Simulation summary

LDA gives CaBe3O8 in R-3 a direction-averaged hole mass mh (harmonic mean) of 1.412 m_e.
PBE gives RuIr in R-3m a DOS within ~0.2 eV of EF of 0.895 states/eV per atom, a mean Fermi velocity ⟨vF⟩ of 7.061 10⁵ m/s, an isotropically averaged Drude plasma energy of 9.941 eV, an in-plane Drude plasma frequency of 10.10 eV, an intraband plasma frequency ωp (E ∥ c) of 9.610 eV and a directionally averaged resistivity–mean free path product of 3.991 10⁻¹⁶ Ω m².
PBE0@PBE gives Li2HCl in R-3m, No. 166 a calculated band gap of 5.80 eV.
PBE gives In2AlN3 in P-3m1, No. 164 (pressurized to 8 GPa) a calculated min. direct gap of 1.256 eV.
PBEsol predicts that NiFe in Pmmn, No. 59 (biaxial ε∥ = -2%, (001) plane) has a volume of 10.6 Å3/atom. As measured, unstrained NiFe (P4/mmm) has a volume of 11.49 Å³/atom (diffraction).
AM05 gives nickel disilicide (NiSi2) in I4/mmm, No. 139 a compression modulus of 155 GPa.
PBEsol predicts that In2GaPAs2 in P-4m2, No. 115 has a lowest Γ-point phonon frequency excluding acoustic modes (imaginary reported as negative) of 40.29 cm-1.
PET-OMat-S (machine-learned potential) gives PdNiGe in P63/mmc a volume of 13.8 Å3/atom.
r²SCAN predicts that TiMn2 Laves phase (biaxial ε∥ = +2%, (0001) plane) has a DOS within ~0.4 eV of EF of 1.251 states/eV per atom, an energy difference ΔE with respect to the unstrained lattice of 10.69 meV/atom and a ⟨σ∥⟩ (tension positive) of 6.730 GPa.
r²SCAN predicts that SnWO5 in I4mm, No. 107 (at the lattice parameters of TiWO5) has a mean nearest-neighbour distance of 1.825 Å and a mean Sn-site bond distance (CN = 5) of 1.926 Å.
RPBE gives ordered InGa0.5Al0.5O3 in R3, No. 146 a direction-averaged hole mass mh (harmonic mean) of 1.977 m_e.
PBEsol gives SiGe in P-6m2 an elastic modulus C33 of 188.0 GPa and an elastic modulus C44 of 43.20 GPa.
PBEsol gives ordered Ta0.5Nb0.5VO5 in Pm, No. 6 (biaxial ε∥ = -2.4%, (100) plane) a calculated band gap of 1.81 eV.
SevenNet-l3i5 (machine-learned potential) predicts that ordered Mg0.5Zn0.5S0.75Se0.25 in P3m1, No. 156 has an elastic modulus C44 of 17.35 GPa, a Poisson's ratio from the Hill-averaged bulk and shear moduli of 0.342, a longitudinal wave speed cL in a polycrystal of 5.106 km/s, a shear sound speed (polycrystalline) of 2.505 km/s and a Debye temperature ΘD from the average sound velocity of 296.3 K.
PBEsol predicts that Li6CSe in P-6m2 (remark: doubtful) has a c-axis length of 7.383 Å.
PBEsol predicts that InPbSi in P6_3/mmc, No. 194 has a DOS within ~0.2 eV of EF of 0.427 states/eV per atom.
HSE06 predicts that La4Hf3O12 in R-3, No. 148 has a calculated min. direct gap of 5.575 eV.
HSE06@PBE predicts that Cs2PbO3 in Cmcm, No. 63 (biaxial ε∥ = +2%, (001) plane) has a calculated band gap of 2.84 eV.
PBEsol gives RuWO5 in Amm2, No. 38 (+1.5% biaxial strain parallel to (100), zero out-of-plane strain) (remark: doubtful) an energy difference ΔE with respect to the unstrained lattice of 9.154 meV/atom.
PBEsol predicts that tantalum nitride (TaN) in P-62m, No. 189 (-0.8% [0001] uniaxial strain) has a DOS within ~0.2 eV of EF of 0.095 states/eV per atom, an energy difference ΔE with respect to the unstrained lattice of 1.522 meV/atom and a uniaxial normal stress (compression negative) of -5.196 GPa.
rev-vdW-DF2 gives PbBi4Te7 in P-3m1, No. 164 a formation energy per atom of -0.26 eV/atom. When it is measured, the formation enthalpy is -253 kJ/mol (298 K).
PBE predicts that ordered Hf0.5Zr0.5GeO4 in I-4, No. 82 (biaxial ε∥ = +1.6%, (001) plane) has an a of 4.991 Å, a c-axis length of 10.50 Å, a ρ_calc of 6.890 g cm⁻³, a mean nearest-neighbour distance of 1.877 Å, a shortest center-to-vertex distance in the Hf coordination polyhedron of 2.175 Å and a d_max from Hf to its first coordination shell of 2.269 Å.
PET-MAD-S 1.6+D3(BJ) (machine-learned potential) predicts that ordered SnSe1.25S0.75 in Cm, No. 8 (Cm chemical order, 50% hetero-pairs) has a volume of 24.9 Å3/atom.
PBEsol predicts that VMoN2 in P-3m1, No. 164 (+3% biaxial strain parallel to (0001), zero out-of-plane strain) has a DOS within ~0.2 eV of EF of 0.505 states/eV per atom, a mean Fermi velocity ⟨vF⟩ of 4.570 10⁵ m/s, an energy difference ΔE with respect to the unstrained lattice of 39.27 meV/atom and a ⟨σ∥⟩ (tension positive) of 21.44 GPa.
vdW-DF-C09 predicts that YSc4AlN6 in P4mm, No. 99 has a calculated band gap of 0.00 eV.
PBE predicts that rock-salt erbium arsenide has a ρ_calc of 8.116 g cm⁻³, a mean nearest-neighbour distance of 2.915 Å, an a of 5.830 Å and a mean Er-site bond distance (CN = 6) of 2.915 Å. Measurements on it find a = 5.74 Å (NaCl type).
RPBE predicts that ZrRuGe2Si2 in C2, No. 5 has a calculated band gap of 0.00 eV.
PET-OMat-S (machine-learned potential) gives ordered Sn0.4Si0.6 in R3m, No. 160 a formation energy per atom of 0.18 eV/atom.
PBE gives HfNbN2 in P-6m2 (remark: without LO-TO splitting) an ω_max(Γ) of 622 cm-1.
GFN1-xTB (tight binding) gives Sn5SiGe6 in P31m, No. 157 (biaxial ε∥ = +1%, (0001) plane) an energy difference ΔE with respect to the unstrained lattice of 2.037 meV/atom and a ⟨σ∥⟩ (tension positive) of 1.156 GPa.
LDA (VWN) predicts that CoAgCu2 in Cmmm, No. 65 has a net spin moment of 0.37 μB/atom.
AM05 gives HfNbTa2Mo4 in P4/mmm (remark: doubtful: it includes the strain energy of another functional's geometry) a formation energy per atom of -0.11 eV/atom.